Computed values

Cu2WS5 (C2/m, no. 12) by HSE06 -> calculated energy band gap 0.00 eV
C5H5BO4 (P2_1/c, no. 14), (001) plane strained biaxially by -1.2% by HSE06+D3(BJ) -> calculated energy band gap 3.65 eV
SrBi2O4 (R-3m, no. 166) by r2SCAN+rVV10 -> calculated energy band gap 2.56 eV
Ba3In2O6 (I4/mmm, no. 139) by PBE0 -> calculated energy band gap 2.90 eV [lab value: band gap 2.8 eV (tetragonal, powder)]
Si-III, +3.6% strain along the [001] axis, no transverse cell relaxation by r2SCAN -> calculated energy band gap 0.00 eV [lab value: unstrained Si (Ia-3): band gap 0.03 eV (far-infrared transmission)]
SrPbW2O8 (I-4, no. 82) by HSE06 -> calculated energy band gap 4.91 eV
MgCd3S4 (I-42m) by r2SCAN -> calculated energy band gap 2.12 eV
Cd7Cu (Cmmm, no. 65) by HSE06 -> calculated energy band gap 0.00 eV
ZnSnSe (R3m, no. 160), fixed HgSnSe cell by HSE06 -> calculated energy band gap 0.74 eV
Fe2Co2Pd4As3P (Fmm2, no. 42), shear strain of +3.6% between the [010] and [001] directions by HSEsol -> calculated energy band gap 0.00 eV
NbWMn2 (Pm-3m, no. 221) by HSE06 -> calculated energy band gap 0.00 eV
VCoGe2 (P4/nmm, no. 129), (001) plane strained biaxially by -0.5% by HISS -> calculated energy band gap 0.00 eV
InGa4P2As3 (Imm2, no. 44), (001) plane strained biaxially by -4.5% by MN12-SX -> calculated energy band gap 1.36 eV
GaB2As3 (Imm2), on the lattice of GaB2P3 by HSE06 -> calculated energy band gap 0.75 eV
Cu5Ge (R32, no. 155) by r2SCAN-L -> calculated energy band gap 0.00 eV
Au2HgSiSeTe3 (P1), on the lattice of Ag2HgSiSeTe3 by HSE06 -> calculated energy band gap 0.67 eV
Ni12AlSb3 (P4/mmm) by HSE06 -> calculated energy band gap 0.00 eV
Bi2LaGaO6 (R3, no. 146) by DD-RSH-CAM -> calculated energy band gap 4.68 eV
BaGe6 (Cmcm, no. 63) by r2SCAN -> calculated energy band gap 0.00 eV
C7H7ClN2O (P-1, no. 2) by LDA -> calculated energy band gap 2.58 eV
In3GaSb4 (P-4m2) by r2SCANh -> calculated energy band gap 0.35 eV
C2P2O6S2 (C2/c, no. 15), at 6 GPa by HSE06+D3 -> calculated energy band gap 2.80 eV
Y6AsP4Bi (C2/m, no. 12), uniaxially strained by +0.8% along [001] by mBEEF -> calculated energy band gap 0.00 eV
BaSr2Mg3O6 (C2, no. 5), shear strain of +3% between the [100] and [010] directions by PBEsol -> calculated energy band gap 3.06 eV